DFT results

compound & space group & case & experimental value & theory & remark & result \\
\hline
HfZr3V4N4 & I4mm & - & - & DFT-r2SCAN & - & density of states within about 0.4 eV of the Fermi energy 0.423 states/eV per atom \\
Hf4Ta4Se3S & I4mm & - & - & HSEsol & - & density of states within about 0.4 eV of the Fermi energy 0.398 states/eV per atom \\
spinel MgV2O4 & Fd-3m & +0.8% uniaxial strain along [001] & MgV2O4 (Fd-3m): ordered moment = 0.47 μB (for V, the component along c, at a low temperature, by neutron diffraction, on a single crystal) & DFT-r2SCAN & not the ground state & density of states within about 0.4 eV of the Fermi energy 0.510 states/eV per atom; spin polarization near the Fermi level 99.58 %; maximum atom-resolved spin moment 1.647 μB; energy relative to the unstrained structure 0.115 meV/atom; σ_uniaxial (tensile > 0) 0.436 GPa \\
ordered Zr0.5Ti2.5Sn & I4/mmm & - & - & DFT-r2SCAN & - & density of states within about 0.4 eV of the Fermi energy 1.301 states/eV per atom; max. Γ phonon freq. (computed cell) 260.1 cm⁻¹ \\
GaPV2O8 & C2/m & - & - & PBEsol+SOC & - & density of states within about 0.4 eV of the Fermi energy 0.398 states/eV per atom; maximum atom-resolved spin moment 0.897 μB; largest single-atom μ_orb (magnitude) 0.018 μB \\
MnPd3 & R-3m & - & MnPd3 (tetragonal, I4/mmm): ordered moment = 4.1 μB (for Mn, 77 K) & rVV10 & - & density of states within about 0.4 eV of the Fermi energy 1.010 states/eV per atom; spin polarization near the Fermi level 7.23 %; maximum atom-resolved spin moment 3.843 μB \\
VAu5 & Amm2 & - & - & DFT-HSE06 & doubtful: this method may have relaxed the cell to another structure than the given one & density of states within about 0.4 eV of the Fermi energy 0.287 states/eV per atom; spin polarization near the Fermi level 7.94 % \\
Y3Zr3Sb2As4 & P-1 & - & - & DFT-r2SCAN & - & density of states within about 0.4 eV of the Fermi energy 0.423 states/eV per atom; max. Γ phonon freq. (computed cell) 230.9 cm⁻¹; mixing enthalpy with respect to R-3m YZrSb2 and R-3m YZrAs2 27.39 meV/atom \\